Q: What does HSE06 give for AgCd2GaS4 (Pmn21) (-1.2% uniaxial strain along [001])?
A: The calculated lowest direct bandgap is 2.288 eV.
Measurements on unstrained AgCd2GaS4 (Pmn21) find a band gap of 2.15 eV (300 K).

Q: What does r2SCAN+D3(BJ) give for MgAl$_2$SnO$_6$ (P$\bar{3}$m1) (at 3 GPa)?
A: The calculated lowest direct bandgap is 0.563 eV.